Simulation summary

PBEsol gives a neutral antimony-on-aluminum antisite defect (site 6 of 6) in monoclinic Al2SbBi (Pm) (24-atom host supercell, chemical potentials taken from the elemental phases) (remark: doubtful) an E_form of 1.25 eV.
PBE+D3 gives Bi2Sb2Se3Te3 (C2/m) (remark: without LO-TO splitting) a highest-frequency Γ mode without LO–TO splitting of 175 cm⁻¹.
LDA (VWN) gives WMoS2Se2 (Cm) an average electron effective mass of 0.57 m0.
MACE-MPA-0 (machine-learned potential) gives a (110)-oriented surface of tetragonal NiFe (P4/nmm) (thickness t = 5.3 Å) a surface energy of 2.41 J/m2.
PET-OMat-S (machine-learned potential) predicts that a (100)-oriented surface of orthorhombic ZrTiPt2Si2 (Pmn2_1) (thickness t = 7.7 Å) has a surface energy of 2.10 J/m2.
PBEsol gives a (010)-oriented surface of orthorhombic WMo (Cmmm) (thickness t = 8.9 Å) a DOS within ~0.2 eV of E_F of 0.812 states/eV per atom.
PBE predicts that the (100) surface of WCrSi4 (Cmmm) (4.5 Å film) (remark: doubtful) has a work function Φ of 4.33 eV.
GFN1-xTB (tight binding) predicts that orthorhombic NbTi3O8 (Cmmm) has a DOS within ~0.4 eV of E_F of 0.604 states/eV per atom.
SevenNet-l3i5 (machine-learned potential) gives TiSO (Cmmm) (remark: doubtful: the cell and its end members may not have kept one structure) a formation energy referenced to the P42/mnm phases of TiO2 and TiS2 of 155.4 meV per atom.
PBE gives a (110)-oriented surface of fcc aluminium (thickness t = 11.4 Å) a DOS within ~0.2 eV of E_F of 0.464 states/eV per atom.
LDA gives antifluorite dipotassium hexachloroplatinate a ΔE_f of -1.58 eV per atom. As measured, K2PtCl6 (Fm-3m) has a formation enthalpy of -1259 kJ/mol (298.15 K).
PBEsol gives a (11-20)-oriented surface of rhombohedral Ni2AuAlSb2 (R3m) (thickness t = 4.2 Å) an avg. NN distance r_NN of 2.436 angstrom, a height difference between the highest and lowest nuclei in the film of 2.377 angstrom and a separation of the closest pair of atoms of 2.339 angstrom.
PBEsol gives a sheet of TaS2 (tantalum disulphide) a work function Φ of 5.97 eV.
PBE gives hexagonal La5Pb3 (P6_3/mcm) a DOS within ~0.4 eV of E_F of 1.094 states/eV per atom.
r²SCAN+D3(BJ) predicts that W4S7Te (P3m1) has a length of lattice vector a of 3.210 angstrom and a c-axis lattice parameter of 25.25 angstrom.
PBE+U gives a neutral vacancy on the oxygen sublattice (2-fold site) in thortveitite-type manganese(II) pyrovanadate (supercell size: 33 atoms) a total magnetic moment per cell of 32 μB and a highest spin moment of any atom of 4.540 μB.
PBEsol gives a neutral vacancy on the sulfur sublattice (site 2 of 3) in 6H-zinc monosulfide (in the zinc-rich limit, using a cell of 36 atoms) an E_form of 2.02 eV.
PBEsol gives monoclinic Hg3Sn (C2/m) an average bond length from Hg to its 12 closest atoms of 3.261 angstrom.
PBEsol gives a (10-10)-oriented surface of hcp metallic silver (thickness t = 7.5 Å) an avg. NN distance r_NN of 2.814 angstrom, a height difference between the highest and lowest nuclei in the film of 5.584 angstrom and a separation of the closest pair of atoms of 2.807 angstrom.
PBE gives 2H-silver gallate (P6_3/mmc) a calculated max. energy gap near E_F of 0.747 eV and a calculated occupied-unoccupied gap of 0.747 eV. Experimentally, AgGaO2 (3-layer polytype, R-3m) has a band gap of 2.5 eV (powder, diffuse reflectance).
r2SCAN gives a (010)-oriented surface of monoclinic Sb4SeTe5 (C2/m) (thickness t = 4.2 Å) (remark: doubtful: it includes the strain energy of another functional's geometry) a surface energy of 0.14 J/m2.
PBEsol gives a (110)-oriented surface of tetragonal RhNiAl2 (P4/mmm) (thickness t = 6.3 Å) a DOS within ~0.2 eV of E_F of 0.487 states/eV per atom.
PBE+D3(BJ) predicts that 1T-stannic selenide (P-3m1) has a length of lattice vector a of 3.835 angstrom, a c-axis lattice parameter of 5.998 angstrom, a density of 6.013 g/cm3, an avg. NN distance r_NN of 2.727 angstrom and an average spacing between neighboring layers of 5.998 angstrom. In experiments on it, a = 3.811 Å (CdI2 type (C6)) and the density is 6.01 g/cm³ (trigonal).
PW91 predicts that a sheet of hexagonal In2SeS (P6_3mc) (3 ML) has a calculated VBM–CBM gap of 0.93 eV.
r2SCAN gives a (11-20)-oriented surface of trigonal GaAlP2 (P3m1) (thickness t = 5.7 Å) an electron affinity χ of 4.46 eV.
SevenNet-0 (machine-learned potential) predicts that a (010)-oriented surface of monoclinic NaLiAl2O4 (C2/m) (thickness t = 7.1 Å) has a surface energy of 1.55 J/m2.
LDA gives a sheet of rhombohedral Bi2Te2S (R3m) (3 ML) (remark: doubtful: the gap is so narrow that the bands may be crossed or inverted) a calculated direct gap E_g,dir of 0.099 eV. In the lab, bulk Bi2Te2S (R-3m) shows a band gap of 0.22 eV (polycrystal, from the Seebeck coefficient against temperature).
PBE+D3(BJ) gives monoclinic HfTiSSe3 (Pm) an average volume per atom of 21.8 Å3/atom.
RPBE predicts that the (100) surface of rutile GeO2 (P42/mnm) (11.1 Å film) has an electron affinity χ of 6.15 eV.
PBEsol predicts that a (001)-oriented surface of monoclinic Ni3Sn2Sb2 (C2/m) (thickness t = 5.1 Å) has an avg. NN distance r_NN of 2.520 angstrom, a height difference between the highest and lowest nuclei in the film of 3.021 angstrom and a separation of the closest pair of atoms of 2.495 angstrom.
PBEsol predicts that a (001)-oriented surface of bcc elemental iron (thickness t = 7.0 Å) has a DOS within ~0.2 eV of E_F of 1.229 states/eV per atom and a highest spin moment of any atom of 2.876 μB.
PBEsol gives a neutral C interstitial in Y2Ni8GaAl (Cmmm) (36-atom cell) a DOS within ~0.4 eV of E_F of 0.647 states/eV per atom.